Computed values

hexagonal hafnium rhenium sulfide Hf3ReS8 (P-6m2) by PBE+D3(BJ) → density 6.647 g cm⁻³, mean nearest-neighbour distance 2.512 Å, a-axis lattice constant 3.436 Å, lattice constant c 23.90 Å, mean distance between the hafnium site and the 6 closest atoms 2.541 Å
cubic AuGa3 intermetallic (Fm-3m) by r2SCAN meta-GGA (remark: doubtful: it includes the strain energy of another functional's geometry) → ΔH_f 0.09 eV/atom
FePt2Pd (Pmmm), on the lattice of FePt2Ni by GGA-PBEsol → density of states N(E) averaged over approximately E_F ± 0.2 eV 0.995 states/eV per atom, mean Fermi speed 3.623 10⁵ m/s, spin polarization around the Fermi energy 6.32 %, maximum local spin moment 2.849 μ_B
molybdenum diselenide (MoSe2), freestanding sheet by HSE06@PBE → electron affinity χ 3.33 eV
face-centered cubic cobalt, no spin by PW91 → density of states N(E) averaged over approximately E_F ± 0.4 eV 2.259 states/eV per atom, orientationally averaged unscreened plasma frequency 7.933 eV, directionally averaged resistivity–mean free path product 2.813 10⁻¹⁶ Ω m²; vs lab value: Co (P63/mmc): plasma energy 3.97 eV (Drude fit by eye to infrared optical constants), product of resistivity and mean free path 12.2 10⁻¹⁶ Ω m² (film, by Fuchs' model, Fuchs-Sondheimer fit of resistivity against thickness)
cubic cesium lithium tantalum oxide CsLiTa2O6 (Fm-3m) by GGA-PBEsol → ΔH_f -2.55 eV/atom
SnSi (Pmma) by GGA-PBE → average volume per atom 27.5 Å³/atom
orthorhombic Cd4HgSe2Te3 (Imm2), -0.5% biaxial strain in the (100) plane by Stillinger-Weber (force field) → average volume per atom 31.1 Å³/atom
trigonal Cd2SeTe (P3m1), +3% biaxial strain in the (0001) plane by bond-order (force field) → strain energy 14.08 meV/atom, average in-plane stress (σ_xx + σ_yy)/2 (tensile > 0) 2.349 GPa
La2Si2O7 (Fd-3m) by GGA-PBE → bulk modulus B 191 GPa
monoclinic hafnium nickel silicide HfNiSi4 (P2/c), on the lattice of TiNiSi4 by r2SCAN meta-GGA → density of states N(E) averaged over approximately E_F ± 0.4 eV 0.311 states/eV per atom
rhombohedral potassium mercury arsenide K4HgAs2 (R-3m) by revPBE → C33 42.09 GPa, C44 4.70 GPa, ν_VRH 0.317, longitudinal wave velocity of the polycrystalline aggregate 3.028 km/s, polycrystalline shear wave velocity 1.568 km/s, Debye temperature (elastic) 153.7 K